MgSnPbAs2 (magnesium tin lead arsenide) in Cm, No. 8; AM05 (remark: doubtful: it includes the strain energy of another functional's geometry); energy of mixing from MgSn2As2 and MgPb2As2 in the R-3m structure: 5.681 meV/atom
Ta2W3Ru4 in P-3m1, on the lattice of Ta2W3Mo4; BEEF-vdW; calculated band gap: 0.00 eV
MgCuPdZn intermetallic in F-43m, No. 216; DFT (PBEsol); energy of formation: -0.35 eV per atom
Y3Au2In intermetallic in P4/mmm, No. 123, +2% biaxial strain in the (100) plane; PET-OMat-S (machine-learned potential); volume: 25.0 Å³ per atom
LaSc3S4 (lanthanum scandium sulfide) in Pm-3m, No. 221; hybrid DFT (HSE06); energy of formation: -1.95 eV per atom
RhScAl2S6 (rhodium scandium aluminum sulfide) in R-3, No. 148; vdW-DF2; volume: 20.0 Å³ per atom
Pb2GeSn in Pmm2, No. 25; SOGGA11; volume: 35.0 Å³ per atom
L12 Pd3Cu; hybrid DFT (HSE06) (remark: without LO-TO splitting); top optical phonon: 228 cm⁻¹
K2BeGeTe4 in I-4, +1% biaxial strain in the (001) plane; DFT (PBEsol); calculated band gap: 0.83 eV
HP-Bi2O3, -0.8% biaxial strain in the (0001) plane; PET-OMat-S (machine-learned potential); volume: 16.5 Å³ per atom [measured: unstrained Bi2O3 (P-421c): volume 16.91 Å³/atom (diffraction)]
Ag2CdTiTe4 in I-42m; DFT (PBEsol); elastic constant C33: 54.19 GPa; elastic constant C44: 9.90 GPa; Poisson's ratio (Hill average): 0.416; longitudinal speed of sound in a polycrystal: 3.162 km/s; transverse speed of sound in a polycrystal: 1.199 km/s; elastic Debye temperature: 128.6 K
Ruddlesden-Popper Ba2ZrO4 in I4/mmm, at 9 GPa; DFT (PBEsol); lowest optical phonon at the zone centre (negative if imaginary): 97.23 cm⁻¹; mean electronic relative permittivity: 4.632; long-wavelength refractive index (mean over directions): 2.152; birefringence (extraordinary less ordinary index): 0.048
BaGa2O4 (barium gallium oxide) in P2_1, No. 4; r²SCAN+D4 (remark: doubtful: it includes the strain energy of another functional's geometry); energy of formation: -2.48 eV per atom
BaAu2P4 (barium gold phosphide) in Fddd, No. 70, +2% biaxial strain in the (010) plane, other dimensions held; DFT (PBEsol); energy relative to the unstrained cell: 5.849 meV/atom; mean in-plane stress, positive in tension: 2.024 GPa
HfAuAgZn intermetallic in F-43m, No. 216, on the lattice of HfAuCuZn; SCAN; density of states within about 0.2 eV of the Fermi level: 0.291 states/eV per atom; mean Fermi velocity: 6.800 10⁵ m/s
Sc2InYN4 (scandium indium yttrium nitride) in P4mm, No. 99; PET-OMAD-S+D3(BJ) (machine-learned potential); bulk modulus: 192 GPa